KTaO3 [Cmmm] | PBEsol | vt (polycrystal): 3.093 km s⁻¹ | θD from the mean sound velocity: 433.8 K [measured: KTaO3 (cubic perovskite, Pm-3m): Debye temperature = 594 K (from elastic constants)]
CaPt6B2 [#191] | PBEsol | B0: 187 GPa
Gd2AsO2 [#139] | SCAN+rVV10 | electronic DOS in a window of about ±0.2 eV centered on the Fermi energy: 0.161 states/eV per atom | spin polarisation near the Fermi level: -7.00 % | maximum site-projected spin moment: 6.835 μ_B
CuGeAs2 [I-42d] | optPBE-vdW | calculated band gap: 0.00 eV
LaAuSe2 [#58], -4.5% (010) biaxial strain | WC (remark: without LO-TO splitting) | highest phonon wavenumber at q = 0 (without LO–TO splitting): 229 cm^-1
Li3MoO3F3 [#146], under 3 GPa | PET-OMAD-S (machine-learned potential) | atomic volume: 9.8 Å³ per atom
Au2CdGeS3Te [#8] | vdW-DF-C09 | electronic DOS in a window of about ±0.4 eV centered on the Fermi energy: 0.080 states/eV per atom
TiGe [#198], with the lattice vectors of CrGe | HSE12 | calculated band gap: 0.00 eV
Ca3MgO [#221], with the lattice vectors of Ba3MgO | r²SCAN | calculated band gap: 0.00 eV
Bi2GeO5 [#36], +2% (001) biaxial strain | r²SCAN | atomic volume: 15.1 Å³ per atom [measured: unstrained Bi2GeO5 (Cmc21): volume = 14.46 Å³/atom (diffraction)]
CaAgP [#194] | PBEsol | atomic volume: 20.2 Å³ per atom [measured: CaAgP (P-62m): volume = 19.93 Å³/atom (diffraction)]
HgCd2S2Se [#160] | PBEsol (remark: without LO-TO splitting) | highest phonon wavenumber at q = 0 (without LO–TO splitting): 280 cm^-1
Mg2In [#71] | r²SCAN (remark: without LO-TO splitting) | highest phonon wavenumber at q = 0 (without LO–TO splitting): 241 cm^-1
Rb3Li2I5 [#71] | r²SCAN (remark: doubtful: the cell's symmetry or starting geometry may have kept it from a lower structure) | ρ: 3.868 g/cm3 | a-axis lattice constant: 4.558 angstrom | lattice constant b: 6.248 angstrom | length of lattice vector c: 27.28 angstrom
SnTeH2 [#166] | rev-vdW-DF2 | softest optical mode frequency at q = 0 (negative if unstable): -413.7 cm^-1
La3LuO6 [#156], +3.6% uniaxial strain parallel to [0001] | r²SCAN | energy relative to the unstrained structure: 6.275 meV per atom | longitudinal stress in uniaxial tension (+) or compression (−): 3.654 GPa